DFT results

* caustic soda (NaOH) [P2<sub>1</sub>2<sub>1</sub>2<sub>1</sub>]: DFT (PBE) V/N 11.8 Å³ per atom; vs expt.: NaOH (P21/m): volume = 10.98 Å³/atom (diffraction)
* Ca<sub>4</sub>F<sub>30</sub>Sb<sub>2</sub>Zr<sub>3</sub> [C2/m]: PBE0 V/N 19.9 Å³ per atom
* LiH<sub>2</sub>PO<sub>4</sub>·H<sub>2</sub>O [P2<sub>1</sub>]: r²SCAN+D4 net spin moment 0.00 Bohr magnetons per atom
* F<sub>8</sub>Mn<sub>3</sub> [C2/m]: r²SCAN+U+rVV10 V/N 13.2 Å³ per atom